First-principles data

GGA-PBEsol run on CsCdCl3 (space group R3m), on the lattice of CsGeCl3 finished: average nearest-neighbor distance = 2.858 Å, mean bond length between the Cd site and its 3 nearest neighbours = 2.641 Å
PET-OMat-S (machine-learned potential) run on ZrSi5N8 (space group #166) finished: formation enthalpy = -0.87 eV atom⁻¹
PET-OMat-S (machine-learned potential) run on Hf2RuNiSi2 (space group R-3m), at 6 GPa finished: volume = 16.7 A^3/atom
GGA-PBE run on Zn2GaSc3O8 (space group #8) finished: ρ = 4.555 g cm⁻³, average nearest-neighbor distance = 1.999 Å, lattice parameter a = 17.54 Å, b lattice parameter = 3.344 Å, length of lattice vector c = 5.795 Å, ∠(a, c) of the conventional cell = 96.29 °
GGA-PBE run on Mn3Co3AsP2 (space group P-62m), +2.25% shear strain between [1-100] and [11-20] finished: average nearest-neighbor distance = 2.299 Å, minimum distance from As to its nearest neighbors = 2.350 Å, longest As bond length in the first coordination shell = 2.478 Å
GGA-PBEsol run on Si6C5Ge (space group #8), under biaxial strain of -1.5% in the (010) plane finished: lattice parameter a = 16.71 Å, b lattice parameter = 3.168 Å, length of lattice vector c = 5.210 Å, ρ = 3.627 g cm⁻³, average nearest-neighbor distance = 1.913 Å, minimum distance from Si to its nearest neighbors = 1.837 Å
PET-OMat-S (machine-learned potential) run on wurtzite InN finished: volume = 16.1 A^3/atom [experiment: volume = 15.39 Å³/atom (diffraction)]
GGA-PBEsol run on IrRhAl2 (space group #123) finished: calculated Eg = 0.00 eV
GGA-PBEsol run on BaCaTi2O6 (space group #6) finished: volume = 12.2 A^3/atom
PET-MAD-S 1.6 (machine-learned potential) run on Cd3SeTe2 (space group #156), uniaxial strain ε = +1% along [1-100] finished: volume = 33.2 A^3/atom
GGA-PBEsol run on In2AlSbAs2 (space group #44) finished: lowest ω_opt(Γ) (< 0 if imaginary) = 50.37 cm^-1
GGA-PBEsol run on FeNiB2 (space group #74) finished: D(E) averaged from about 0.4 eV below to about 0.4 eV above EF = 0.500 states/eV per atom, degree of spin polarisation around EF = -34.28 %, maximum spin magnetic moment on a single atom = 0.794 Bohr magnetons, E − E(I-4m2 ordering) = -9.665 meV/atom
PBEsol0 run on In8SeSTe6 (space group #35), under 3 GPa (remark: doubtful: the step to a band edge, which was taken from another method's bands, may not hold here) finished: calculated lowest direct band-gap energy E_dir = 0.981 eV
GFN1-xTB (tight binding) run on ordered GaP0.5As0.5 (space group #156), lattice parameters set to In2PAs values finished: bulk modulus K = 28 GPa
DFT-LDA run on Ti2CN (space group #25), under biaxial strain of +1.2% in the (100) plane finished: D(E) averaged from about 0.2 eV below to about 0.2 eV above EF = 0.765 states/eV per atom, average electron speed at the Fermi level = 2.191 10⁵ m/s
PET-OMat-S (machine-learned potential) run on ZrNbN2 (space group #164) finished: bulk modulus K = 247 GPa
GGA-PBE run on Ga6AlP2As5 (space group #8), uniaxial strain ε = -0.5% along [100] finished: volume = 22.8 A^3/atom
DFT-LDA run on In4PAs2Sb (space group #25) (remark: without LO-TO splitting) finished: highest Γ-point phonon frequency = 312 cm^-1
PET-OMat-S+D3(BJ) (machine-learned potential) run on BaCu2PI (space group I4mm) (remark: without LO-TO splitting) finished: highest Γ-point phonon frequency = 344 cm^-1
GGA-PBE run on RuNbO4 (space group #65) finished: magnetic moment per atom = 0.17 Bohr magnetons per atom
GGA-PBE run on PbSiGe6 (space group Amm2), -0.8% uniaxial strain along [010] finished: volume = 25.5 A^3/atom
DFT-LDA run on ScInO3 (space group #155), under biaxial strain of +3% in the (0001) plane finished: calculated Eg = 2.42 eV
GGA-PBEsol run on Pb2AsTaO6 (space group #38) finished: ρ = 8.744 g cm⁻³, average nearest-neighbor distance = 1.961 Å, lattice parameter a = 8.151 Å, b lattice parameter = 5.773 Å, length of lattice vector c = 6.185 Å, mean bond length between the As site and its 6 nearest neighbours = 2.157 Å
SevenNet-l3i5 (machine-learned potential) run on GeSi2C2Sn (space group #156) (remark: without LO-TO splitting) finished: highest Γ-point phonon frequency = 815 cm^-1